Calculated properties

TaWSi4 (P-1) was studied in DFT-r2SCAN, where its lattice constant a equals 3.238 Å, its lattice constant b equals 4.593 Å, its lattice constant c equals 6.485 Å, its density equals 9.474 g/cm³, its mean distance to the nearest neighbour equals 2.632 Å and its mean distance from Ta to its 10 nearest neighbours equals 2.662 Å.

Within DFT-PBE, Ti3Cr3Al2C4 (P3m1) is found to have a lattice constant a of 2.997 Å and a lattice constant c of 17.86 Å.

Hg2Zn3S4Se (R3m) was studied in DFT-PBEsol, where its lattice constant a equals 3.958 Å, its lattice constant c equals 49.01 Å, its density equals 6.030 g/cm³, its mean distance to the nearest neighbour equals 2.367 Å and its shortest distance between two atoms equals 2.296 Å.

Within DFT-PBEsol, SrCu2Ge2 (I4/mmm) is found to have a lattice constant a of 4.219 Å, a lattice constant c of 10.18 Å, a density of 6.600 g/cm³, a mean distance to the nearest neighbour of 2.613 Å and a shortest distance between two atoms of 2.454 Å. In experiments on SrCu2Ge2 (I4/mmm), a = 4.28, c = 10.31 Å.

Within DFT-PBEsol, a P atom occupying a S lattice site (P_S) in CdZnSSe (Pmm2) (1 in 8) is found to have a lattice constant a of 3.995 Å, a lattice constant b of 4.053 Å, a lattice constant c of 5.809 Å, a mean distance from the doped site to its 4 nearest neighbours of 2.391 Å and a change in volume per atom of -0.014 %.

AgInS2 (Fdd2) (under -1% of biaxial strain in the (110) plane) was studied in DFT-PBEsol, where its lattice constant a equals 8.122 Å, its lattice constant b equals 8.292 Å and its lattice constant c equals 11.23 Å.

Within DFT-PBEsol, a Ga atom occupying a Fe lattice site (Ga_Fe) in Ni3Fe (P4/mmm) (under +2.4% of biaxial strain in the (001) plane, 12.5% Ga) is found to have a lattice constant a of 3.570 Å, a lattice constant c of 3.396 Å, a mean distance from the doped site to its 12 nearest neighbours of 2.512 Å and a change in volume per atom of 0.145 %.

Within DFT-PBEsol, a Hg atom occupying an Ag lattice site (Hg_Ag) in AgInSe2 (P4/nmm) (1 in 8) is found to have a lattice constant a of 3.935 Å, a lattice constant c of 11.39 Å, a mean distance from the doped site to its 6 nearest neighbours of 2.874 Å and a change in volume per atom of 0.834 %.

Within DFT-PBE, As substituting for S (site 2 of 2) in Pb4S2SeTe (Cm) (25% As) is found to have a lattice constant a of 14.63 Å, a lattice constant b of 4.342 Å and a mean distance from the doped site to its 6 nearest neighbours of 3.019 Å.

Within DFT-PBE, an In atom occupying a Si lattice site (In_Si) (site 3 of 3) in ordered PtGe0.25Si0.75 (Pm) (16.7% In) is found to have a lattice constant a of 5.757 Å, a lattice constant b of 3.678 Å, a lattice constant c of 6.166 Å, a mean distance from the doped site to its 8 nearest neighbours of 2.786 Å and a change in volume per atom of 3.570 %.

Within DFT-PBEsol, LuScSi2O7 (C2) is found to have a lattice constant a of 6.625 Å, a lattice constant b of 8.644 Å and a lattice constant c of 4.707 Å.

Within DFT-PBEsol, Ba2HfZrO6 (P4/mmm) is found to have a lattice constant a of 4.172 Å and a lattice constant c of 8.346 Å.